Measurements on AgCN (R3m) find a formation enthalpy of 146.1 kJ/mol (298 K). According to r2SCAN+rVV10, silver(I) cyanide (R3m) has a formation enthalpy of 0.49 eV atom⁻¹. At the r2SCAN level, Au6GaGe2 (C2/m) shows a formation enthalpy of 0.05 eV atom⁻¹. According to r2SCAN, MgCrPuO6 (P21/c) has a formation enthalpy of -2.52 eV atom⁻¹. According to r2SCAN, Ba7Sr5Mo4N16 (P21) has a formation enthalpy of -1.12 eV atom⁻¹. According to r2SCAN, La6Co3Ag (P21/m) has a formation enthalpy of -0.01 eV atom⁻¹. According to r2SCAN, Mn2Pd3Pt (Cmmm) has a formation enthalpy of -0.47 eV atom⁻¹. At the r2SCAN level, Y4FeSn (P-1) shows a formation enthalpy of -0.28 eV atom⁻¹. At the r2SCAN+rVV10 level, Fr2SeO3 (P-3m1) shows a formation enthalpy of -1.58 eV atom⁻¹. When BiF3 (Pnma) is measured, the formation enthalpy is -899.6 kJ/mol (solution calorimetry). At the r2SCAN level, bismuth(III) fluoride (Pnma) shows a formation enthalpy of -2.61 eV atom⁻¹. According to r2SCAN, KPaNb2O8 (P-3m1) has a formation enthalpy of -3.01 eV atom⁻¹. At the r2SCAN level, SrMg3Sn2 (C2/m) shows a formation enthalpy of -0.41 eV atom⁻¹. According to r2SCAN+U, Rb3PuO4 (P2/c) has a formation enthalpy of -2.28 eV atom⁻¹. According to r2SCAN, Sc20O19 (I4/m) has a formation enthalpy of -3.05 eV atom⁻¹. At the r2SCAN level, NaTl2AsO4 (P21/m) shows a formation enthalpy of -1.39 eV atom⁻¹. At the r2SCAN level, TiV2Au (Ama2) shows a formation enthalpy of -0.23 eV atom⁻¹. At the r2SCAN level, SrMnOS (Cmc21) shows a formation enthalpy of -2.18 eV atom⁻¹. At the r2SCAN level, Ca2PdPtGe4 (Amm2) shows a formation enthalpy of -0.67 eV atom⁻¹. At the r2SCAN level, Ti3NbIn2 (Cmmm) shows a formation enthalpy of -0.23 eV atom⁻¹. At the r2SCAN level, Ba4Ag2Au (C2/m) shows a formation enthalpy of -0.38 eV atom⁻¹. According to r2SCAN, La2Rh4AuSb3 (P-4m2) has a formation enthalpy of -0.85 eV atom⁻¹. At the r2SCAN+U level, CeTiV2O6 (P1) shows a formation enthalpy of -3.00 eV atom⁻¹. At the r2SCAN level, Mg2IrZn2 (C2/c) shows a formation enthalpy of -0.29 eV atom⁻¹. At the r2SCAN+U level, CuMn2(PO4)3 (P-1) shows a formation enthalpy of -2.09 eV atom⁻¹. According to r2SCAN+rVV10, CsAg2InCl6 (R3) has a formation enthalpy of -1.31 eV atom⁻¹. At the r2SCAN+rVV10 level, PaHSI (R3m) shows a formation enthalpy of -1.26 eV atom⁻¹. According to r2SCAN, SrY2Mg9 (R-3m) has a formation enthalpy of -0.08 eV atom⁻¹. At the r2SCAN+rVV10 level, PbTmInBr6 (P-31c) shows a formation enthalpy of -1.43 eV atom⁻¹. At the r2SCAN level, Ca5Pt2 (C2/c) shows a formation enthalpy of -0.74 eV atom⁻¹. At the r2SCAN level, Ba2Ag3InGe4 (P-4m2) shows a formation enthalpy of -0.35 eV atom⁻¹. According to r2SCAN+rVV10, Ba5ScSe6 (C2/m) has a formation enthalpy of -2.22 eV atom⁻¹. At the r2SCAN level, Sr2Pt5Si4 (Fmmm) shows a formation enthalpy of -0.88 eV atom⁻¹. According to r2SCAN, Ti6MnCu (I4/mmm) has a formation enthalpy of -0.01 eV atom⁻¹.